First-principles data

DFT (PBE) run on LiGaSe2 (Cm) finished: mean atomic volume = 24.2 Å3/atom [observed: LiGaSe2 (Pna21): volume = 22.98 Å³/atom (diffraction)]
DFT (PBEsol) run on BaSrZr2O6 (Amm2), -0.75% uniaxial strain along [010] finished: mean atomic volume = 14.4 Å3/atom
PET-MAD-S 1.6+D3(BJ) (machine-learned potential) run on trigonal ordered In0.5Ga0.5S0.5Se0.5 (P-3m1), +1.2% biaxial strain parallel to (0001) finished: mean atomic volume = 25.7 Å3/atom
DFT (PBEsol) run on TaNb2VO10 (Pm), -2% uniaxial strain along [010] finished: mean atomic volume = 13.3 Å3/atom
PET-OMAD-S+D3(BJ) (machine-learned potential) run on monoclinic In3PAs2 (C2), C2-ordered, unlike-pair fraction 50% finished: mean atomic volume = 26.4 Å3/atom
DFT (PBE) run on rhombohedral ordered PbS0.75Se0.25 (R-3m), P = 1.5 GPa finished: mean atomic volume = 27.1 Å3/atom
PET-OMAD-S (machine-learned potential) run on Ba2Hf2P3Cl3 (P-6m2), -1.5% biaxial strain in the (0001) plane finished: mean atomic volume = 23.2 Å3/atom
PET-OMat-S (machine-learned potential) run on cubic manganese gallium nitride (Pm-3m), -0.8% biaxial strain parallel to (001) finished: mean atomic volume = 10.7 Å3/atom [observed: unstrained Mn3GaN (Pm-3m): volume = 11.85 Å³/atom (diffraction)]
DFT (PBE) run on tetragonal YInAlN3 (I4mm) finished: mean atomic volume = 12.4 Å3/atom
Stillinger-Weber (force field) run on cadmium telluride finished: mean atomic volume = 34.0 Å3/atom [observed: volume = 34.01 Å³/atom (diffraction)]
DFT (PBE) run on RbNaF2 (R-3m) finished: mean atomic volume = 17.9 Å3/atom
DFT-LDA run on orthorhombic SnSi2O6 (C222), under uniaxial strain of -1% in the [010] direction finished: mean atomic volume = 15.7 Å3/atom
GFN1-xTB (tight binding) run on tetragonal ordered Ge0.75Si0.25 (P-4m2) finished: mean atomic volume = 23.7 Å3/atom
PET-OMAD-S (machine-learned potential) run on tetragonal YGaN2 (P4/mmm), P = 3 GPa finished: mean atomic volume = 12.2 Å3/atom
GFN1-xTB (tight binding) run on SnSi4C3Ge2 (P3m1), at 5 GPa finished: mean atomic volume = 15.4 Å3/atom
DFT (PBE) run on SnGe9 (Imm2) finished: mean atomic volume = 25.0 Å3/atom
GFN1-xTB (tight binding) run on orthorhombic ordered In0.4Ga0.6P0.8As0.2 (Imm2), -1.6% biaxial strain parallel to (010) finished: mean atomic volume = 23.3 Å3/atom
PET-OMAD-S (machine-learned potential) run on body-centered cubic silver finished: mean atomic volume = 16.7 Å3/atom [observed: Ag (Fm-3m): volume = 16.87 Å³/atom (diffraction)]
MS2 run on tetragonal ordered Sn0.5Ge0.5Se2 (I-4), +1.5% biaxial strain parallel to (001) finished: mean atomic volume = 30.7 Å3/atom
PET-MAD-S 1.6 (machine-learned potential) run on trigonal Mg6S4SeTe (P3m1) finished: mean atomic volume = 24.9 Å3/atom
DFT-LDA run on tetragonal ZnCdAl (P4mm), under uniaxial strain of -1% in the [110] direction finished: mean atomic volume = 17.1 Å3/atom
DFT-LDA run on Tl3Mg (P63/mmc), -1.5% uniaxial strain along [11-20] finished: mean atomic volume = 25.2 Å3/atom
DFT-LDA run on trigonal Ga4N2PAs (P3m1) finished: mean atomic volume = 15.8 Å3/atom
SevenNet-0 (machine-learned potential) run on trigonal MgZn5O6 (P3m1) finished: mean atomic volume = 12.4 Å3/atom
PET-OMAD-S (machine-learned potential) run on MgPbN2 (P3m1), at 12 GPa finished: mean atomic volume = 13.9 Å3/atom
PET-MAD-S 1.6 (machine-learned potential) run on B27 titanium monosilicide, under uniaxial strain of +3% in the [100] direction finished: mean atomic volume = 15.0 Å3/atom
EAM (force field) run on hexagonal ordered W0.5Mo0.5Co3 (P-6m2) finished: mean atomic volume = 12.2 Å3/atom
DFT (PBE) run on rhombohedral Li2HfWO6 (R3), under uniaxial strain of +3.6% in the [0001] direction finished: mean atomic volume = 11.1 Å3/atom
r²SCAN+D3(BJ) run on monoclinic ordered W0.5Mo0.5SSe (Pm), +1.5% biaxial strain parallel to (001) finished: mean atomic volume = 19.6 Å3/atom
DFT (PBE) run on tetragonal cesium silver bismuth bromide (I4/mmm) finished: mean atomic volume = 37.9 Å3/atom
DFT (PBEsol) run on Ni3Cu3Sn2 (Amm2), -0.75% biaxial strain in the (001) plane finished: mean atomic volume = 13.0 Å3/atom
MACE-MPA-0 (machine-learned potential) run on Ga3V3N8 (P-6), +3% uniaxial strain along [0001] finished: mean atomic volume = 13.5 Å3/atom